First-principles data

| Crystal | Symmetry | System | Theory | Remark | Result | experiment |
|---|---|---|---|---|---|---|
| LiSnSb | Cmc21 | - | PBE | - | density of states within about 0.2 eV of the Fermi level 0.290 states/eV per atom | - |
| In6Al | C2/m | - | PBE | - | lattice constant a 11.67 Å; lattice constant b 3.328 Å; lattice constant c 9.401 Å | - |
| alpha-tungsten trioxide | P4/ncc | (100) facet, 13.4 Å thick layer | PBE | - | electron affinity 7.56 eV | WO3 (P21/c): electron affinity 6.4 eV |
| Ba2CoO4 | Pnma | - | r2SCAN | not the ground state | lattice constant a 7.632 Å; lattice constant b 5.874 Å; lattice constant c 10.49 Å | a = 7.65, b = 5.85, c = 10.337 Å (diffraction, on the paper's own axes) |